According to HSE06, nickel gold silicide (NiAu2Si) (No. 139) has a calculated band gap E_g of 0.00 eV.

According to r²SCAN, Cd4MgSe2Te3 (No. 119) has a calculated band gap E_g of 1.25 eV.

At the HSEsol level, hafnium ruthenium cobalt silicide (HfRuCoSi) (No. 216) shows a calculated band gap E_g of 0.00 eV.

At the MS-PBEl level, Nb6C2ON3 (Cm) (-2.4% biaxial strain in the (001) plane) shows a calculated band gap E_g of 0.00 eV.

At the rVV10 level, calcium bismuth oxide (CaBi2O4) (No. 12) shows a calculated band gap E_g of 2.33 eV.

According to TASK, Se5S3 (No. 1) (pressure: 6 GPa) has a calculated band gap E_g of 1.40 eV.

At the HSE06 level, Ca3NP (P63/mmc) shows a calculated band gap E_g of 1.39 eV.

At the RS-DDH level, vacancy-ordered double perovskite rubidium hexachlorostannate (uniaxial [001] strain of -2%) shows a calculated band gap E_g of 5.44 eV. As measured, unstrained Rb2SnCl6 (Fm-3m) has an optical gap of 4.42 eV (powder, diffuse reflectance).

At the r²SCAN level, ScO2 (C2/m) (+1.5% uniaxial strain along [100]) shows a calculated band gap E_g of 3.93 eV.

At the DD-RSH-CAM+SOC level, NbSrNO2 (No. 46) shows a calculated band gap E_g of 3.33 eV. Experiment gives NbSrNO2 (perovskite) an optical gap of 1.8 eV (powder, approximate value).

At the PBEsol level, rubidium cesium scandium sulfide (RbCsSc2S4) (No. 187) shows a calculated band gap E_g of 1.59 eV.

According to DD-RSH-CAM, Zn4CdMgSe2Te4 (No. 21) (shear strain of +2.4% between the [100] and [010] directions) has a calculated band gap E_g of 2.38 eV.